DFT (PBEsol) run on W2IrAg [Pmm2] finished: density of states within about 0.2 eV of the Fermi level = 0.654 states/eV per atom, mean Fermi velocity = 3.944 10⁵ m/s, shear modulus (Hill average) = 131.9 GPa, Young's modulus (Hill average) = 344.2 GPa, Drude plasma energy (mean over directions) = 4.769 eV, resistivity times mean free path, ρλ (mean over directions) = 9.978 10⁻¹⁶ Ω m²
MACE-MPA-0 (machine-learned potential) run on tetragonal TiTaCN [#123] finished: volume = 10 Å³ per atom
DFT (PBE) run on cubic CaPb3 [#221], on the lattice of LaPb3 (remark: doubtful) finished: mean Fermi velocity = 4.780 10⁵ m/s
r2SCAN meta-GGA run on rhombohedral TiTaVC2 [#160] finished: density of states within about 0.2 eV of the Fermi level = 0.373 states/eV per atom, Drude plasma energy (mean over directions) = 2.550 eV, Drude plasma energy (in the basal plane) = 2.460 eV, Drude plasma energy (along c) = 2.721 eV, resistivity times mean free path, ρλ (mean over directions) = 23.14 10⁻¹⁶ Ω m², resistivity times mean free path, ρλ (in the basal plane) = 24.10 10⁻¹⁶ Ω m²
DFT (PBEsol) run on cubic Sc4Sb3P [#221] finished: density = 5.216 g/cm³, mean distance to the nearest neighbour = 2.841 Å, lattice constant a = 5.682 Å, mean distance from Sb to its 6 nearest neighbours = 2.841 Å, mean distance from P to its 6 nearest neighbours = 2.841 Å
PET-OMAD-S (machine-learned potential) run on zinc-blende ZnS [F-43m], at 2.5 GPa finished: shear modulus (Hill average) = 32.90 GPa, Young's modulus (Hill average) = 87.65 GPa, elastic constant C11 = 112.5 GPa, elastic constant C12 = 74.04 GPa, elastic constant C44 = 47.14 GPa, Poisson's ratio (Hill average) = 0.332; vs measured: ZnS (cubic ZnS structure, F-43m) at ambient pressure: C44 = 46.2 GPa; ZnS (sphalerite, F-43m) at ambient pressure: shear modulus = 32.3 GPa (isotropic polycrystalline average), Poisson's ratio = 0.29 (CVD material); ZnS (zinc blende, F-43m) at ambient pressure: C12 = 62.7 GPa; ZnS (zincblende, F-43m) at ambient pressure: Young's modulus = 75 GPa, C11 = 104.6 GPa (300 K)
DFT (PBEsol) run on tetragonal SiS2 finished: density = 2.353 g/cm³, mean distance to the nearest neighbour = 2.141 Å, lattice constant a = 5.499 Å, lattice constant c = 8.606 Å, mean distance from the S site to its 2 nearest neighbours = 2.141 Å; vs measured: a = 5.42, c = 8.718 Å (diffraction); SiS2 (orthorhombic, Ibam): density = 2.04 g/cm³
DFT (PBEsol) run on L12 Ni3Ge, +2.4% uniaxial strain along [111] (remark: doubtful) finished: phonon-limited resistivity at 300 K = 39 μΩ cm
PET-OMat-S (machine-learned potential) run on tetragonal YC2 [I4/mmm], -3% uniaxial strain along [001], other dimensions held finished: lowest optical phonon at the zone centre (negative if imaginary) = 311.6 cm⁻¹
DFT (PBEsol) run on defect chalcopyrite HgAl2Se4 finished: computed smallest direct gap = 1.456 eV
DFT (PBEsol) run on zinc-blende GaN finished: Poisson's ratio (Hill average) = 0.262, longitudinal speed of sound in a polycrystal = 7.345 km/s, transverse speed of sound in a polycrystal = 4.170 km/s, elastic Debye temperature = 614.0 K; vs measured: GaN (P63mc): transverse speed of sound = 4.444 km/s (single crystal, average of measured single-crystal elastic constants); GaN (wurtzite, P63mc): Poisson's ratio = 0.23, longitudinal speed of sound = 8 km/s, Debye temperature = 600 K
PBEsol+D3(BJ) run on tetragonal CaMgS2 [#123] finished: electron effective mass = 0.33 electron masses